| crystal | space group | case | lab value | functional | result |
|---|---|---|---|---|---|
| spinel MnCr2S4 | Fd-3m | - | saturation moment per atom 0.1757 μB (single crystal, 1.8 K, SQUID magnetometry) | r²SCAN | net magnetic moment 0.86 μB per atom |
| delafossite CuAlO2 | R-3m | - | bulk modulus 200 GPa (high-pressure X-ray diffraction) | r²SCAN+U | bulk modulus 185 GPa |
| gallium(III) oxide | #62 | no spin | Ga2O3 (C2/m): volume 10.44 Å³/atom (273 K, diffraction) | r²SCAN+rVV10 | volume 10.8 Å³ per atom |
| nickel niobate | #136 | - | - | DFT (r²SCAN) | band gap of the r2SCAN run from which G0W0 starts 2.25 eV |